Calculations on trigonal Sr6MgH12Br2 (space group P-3) with r2SCAN yield a low-frequency dielectric constant of 9.7.
With r²SCAN+rVV10, we obtain for trigonal Zr2NI2 (space group P-3m1) a formation energy per atom of -1.30 eV per atom.
With r²SCAN+D4, we obtain for orthorhombic lithium lutetium carbide (LiLuC) (space group Pnma) a formation energy per atom of -0.27 eV per atom.
Calculations on InSn2ICl4 (space group I4/mcm) with r2SCAN yield a hole DOS mass of 1.02 m_0, a separation ΔE between the top valence band and the next lower band at the hole band edge of 0.26 eV, a minimum splitting between the top two valence bands near the VBM of 0.13 eV, an average effective mass m* of the heavier charge carrier relative to that of the lighter one of 2.06 and an average effective mass of the heavier carrier of 0.61 m_0.
With r²SCAN+rVV10, we obtain for cubic perovskite rubidium calcium hydride a formation energy per atom of -0.52 eV per atom.
With r²SCAN+rVV10, we obtain for triclinic bismuth beryllium fluoride (BiBeF5) (space group P1) a magnetization M of 0.00 μB per atom.
Calculations on rhombohedral Ag3BeTeI3 (space group R3m) with r2SCAN yield a formation energy per atom of -0.28 eV per atom.
Calculations on tetragonal lithium calcium fluoride (Li2CaF4) (space group I4/mmm) with r²SCAN, harmonic yield a r2SCAN wavenumber of the lowest Γ-point optical phonon (negative when imaginary) of 113 cm^-1, a r2SCAN frequency of the highest-lying Γ phonon before the LO-TO correction of 553 cm^-1, a r2SCAN minimum phonon frequency ω_min over cell-doubling modes (< 0 if imaginary) of 43 cm^-1, a r2SCAN most negative phonon frequency (0 if no imaginary modes) of 0 cm^-1, a max. phonon freq. (r2SCAN) of 674 cm^-1 and a r2SCAN phonon frequency averaged over all modes of 297 cm^-1.
With vdW-DF-cx, we obtain for rhombohedral tin telluride (space group R-3m) a magnetization M of 0.00 μB per atom.
Calculations on rhombohedral lutetium indium oxide (Lu3InO6) (space group R-3) with r2SCAN yield a magnetization M of 0.00 μB per atom.
Calculations on hexagonal sodium tin arsenide (NaSnAs) (space group P6_3mc) with G0W0 with spin-orbit coupling yield a calculated VBM–CBM gap of 0.94 eV. In the lab, it shows a band gap of 0.65 eV (powder, diffuse reflectance).
Calculations on hexagonal Na2Zn2AsP (space group P-6m2) with r²SCAN+rVV10 yield a theoretical density of 3.84 g/cm^3, an energy above the lowest-energy combination of other phases of 13 meV/atom and an E_coh per atom of 2.56 eV per atom.
Calculations on GdOsH4 (space group C2221) with r2SCAN yield a theoretical density of 10.53 g/cm^3, an energy above the lowest-energy combination of other phases of 64 meV/atom, an E_coh per atom of 4.02 eV per atom and a N(EF) of 0.11 per eV per atom.
Calculations on rhombohedral lithium fluoride (LiF3) (space group R-3c) with r2SCAN (remark: the magnetic order is undecided) yield a maximum local magnetic moment of 0.65 μ_B.
Calculations on tetragonal TiCuSiAs (space group P4/nmm) with r2SCAN yield a formation energy per atom of -0.51 eV per atom.
Calculations on orthorhombic magnesium rhodium oxide (MgRh2O4) (space group Pnma) (treated as non-magnetic) with r2SCAN yield a formation energy per atom of -1.42 eV per atom.